crystal & space group & theory & remark & bulk modulus [GPa] & observed \\
\hline
BaAlSi & P$\bar{6}$m2 & GGA-PBEsol & - & 52 & - \\
zinc chromite & I4$_{1}$/amd & rigid-ion Morse (force field) & doubtful & 197 & ZnCr2O4 (spinel, Fd-3m): bulk modulus 183.1 GPa \\
ordered Mg$_{0.25}$Cd$_{0.75}$Se & P3m1 & MACE-MPA-0 (machine-learned potential) & - & 41 & - \\
hexagonal Na3P & P63/mmc & GGA-PBEsol & - & 26 & bulk modulus 26.5 GPa (hexagonal Na3As-type, powder, 300 K, XRD pressure-volume data) \\
InGa$_{2}$Al$_{3}$N$_{6}$ & P31m & r2SCAN+D3(BJ) & - & 197 & - \\
ordered InP$_{0.25}$As$_{0.75}$ & I$\bar{4}$2m & GFN1-xTB (tight binding) & - & 56 & - \\
Sc$_{2}$YAlN$_{4}$ & C2/m & PET-OMat-S (machine-learned potential) & - & 183 & - \\
ordered Sn$_{0.1}$Si$_{0.9}$ & Imm2 & PET-OMAD-S (machine-learned potential) & - & 81 & - \\
Ta2VMoP4 & Pm & PET-OMat-S (machine-learned potential) & - & 165 & - \\
CuPt-ordered Al$_{0.5}$Ga$_{0.5}$As & - & PET-OMat-S (machine-learned potential) & - & 63 & - \\
LuNiP & F$\bar{4}$3m & r²SCAN & - & 128 & - \\
Cd$_{3}$GaN & Pm$\bar{3}$m & GGA-PBEsol & - & 74 & - \\